Calculated properties

LuNbGe [P4/nmm] was studied in DFT-r2SCAN, where its cell volume per atom equals 20 Å³/atom.

AuSbF2 [C2] was studied in r2SCAN+rVV10, where its cell volume per atom equals 18 Å³/atom.

Within DFT-r2SCAN, the silver titanium niobium oxide AgTiNbO5 [P21/c] is found to have a cell volume per atom of 14 Å³/atom.

Within DFT-r2SCAN, MgSc3GeN5 [Cm] is found to have a cell volume per atom of 11 Å³/atom.

Within DFT-r2SCAN, the yttrium gallium germanide YGa3Ge [R3m] (nonmagnetic calculation) is found to have a cell volume per atom of 22 Å³/atom.

Within DFT-r2SCAN, calcite-type AlBO3 [R-3c] is found to have a cell volume per atom of 8 Å³/atom. Experiment gives it a volume of 7.91 Å³/atom (diffraction).

KCaZnTa2N5 [Cc] was studied in DFT-HSE06, where its cell volume per atom equals 16 Å³/atom.

Sc4SiS8 [F-43m] was studied in DFT-r2SCAN, where its cell volume per atom equals 21 Å³/atom.

Zr2SiN4 [Fddd] was studied in DFT-r2SCAN, where its cell volume per atom equals 12 Å³/atom.

Within r2SCAN+U, the calcium vanadium oxide CaV5O7 [P21] is found to have a cell volume per atom of 10 Å³/atom.

Within r2SCAN+U, the potassium cobalt oxide K7Co7O16 [P-4] is found to have a cell volume per atom of 17 Å³/atom.

Within r2SCAN+rVV10, GeSiS [P2221] is found to have a cell volume per atom of 22 Å³/atom.